fluorite-type mercuric fluoride
functional: r2SCAN+rVV10
atomic volume: 14.0 A^3/atom
lab value: volume 14.17 Å³/atom (diffraction)

NaLaSiO4 in No. 62
functional: HSE06
calculated minimum direct band gap: 5.81 eV

Be2TiO4 in No. 43, temperature: 300
functional: Boltzmann equation in PET-MAD, on a structure that the potential relaxed and DFT didn't
MLIP-BTE ⟨κ_lat⟩ at room temperature: 15.37 W m-1 K-1
highest principal lattice thermal conductivity at room temperature from the Peierls–Boltzmann equation with a machine-learned force field: 16.49 W m-1 K-1
smallest eigenvalue of κ_lat (ML potential, phonon BTE, T = 300 K): 13.94 W m-1 K-1
lattice thermal conductivity anisotropy ratio κ_max/κ_min at room temperature (BTE, machine-learned potential): 1.18
Tr(κ_L)/3 of the isotope-pure crystal at room temperature from the phonon Boltzmann equation with an ML interatomic potential: 15.50 W m-1 K-1
mode-averaged relative phonon linewidth ⟨Γ/ω⟩ (MLFF + BTE, 300 K): 1.0 %

NaB2PO6 in P43
functional: r²SCAN
formation energy per atom: -2.41 eV per atom